Formula  Symmetry  Theory  Remark  Result  experiment
KFeO2  Pbca  r²SCAN+rVV10  in its own antiferromagnetic order  net spin moment 0.00 Bohr magnetons per atom  -
FeAl2O4  Fd-3m  rev-vdW-DF2  -  elastic constant C33 244 GPa; elastic constant C44 106 GPa; elastic constant C66 106 GPa  C44 = 133.5 GPa (hercynite, spinel, single crystal, 298 K)
matlockite-type BaClF  -  vdW-DF-cx  -  lattice parameter along the a axis 4.354 Å; cell parameter along the c axis 7.193 Å  a = 4.391 Å (PbFCl type)
orthorhombic Ta3N5  -  HSE06  the highest of several in any direction  ωLO(q → 0) 979 cm^-1  -
hexagonal LiIO3  P63  r²SCAN0  -  calculated smallest direct gap 6.61 eV  -
cubic BN  F-43m  SCAN  without LO-TO splitting  ω_max(Γ) 1047 cm^-1  highest zone-centre phonon = 1056 cm⁻¹ (zinc blende (cubic), Raman scattering)
orthorhombic Rb2AgVS4  Fddd  HSE06+D3  -  cell volume per atom 26.2 Å^3/atom  volume = 28.16 Å³/atom (diffraction)
chalcopyrite CuAlSe2  -  r2SCAN  -  cohesive energy E_coh 3.90 eV/atom  -
cubic BaZrO3  -  PBE0  -  lattice parameter along the a axis 4.192 Å  a = 4.192 Å (cubic perovskite, powder, 300 K, X-ray diffraction)
spinel CdCr2O4  -  HSE06+D3  the highest of several  ωLO(q → 0) 711 cm^-1  -
cubic Cr3Ir  Pm-3n  LAK  -  longitudinal acoustic velocity (vL) 5.04 km/s; shear-wave speed 2.97 km/s; ΘD 406 K  Debye temperature = 449 K (calorimetric, specific heat)
cubic Cu3N  Pm-3m  MS2  -  lattice parameter along the a axis 3.775 Å  a = 3.81 Å (D0_9)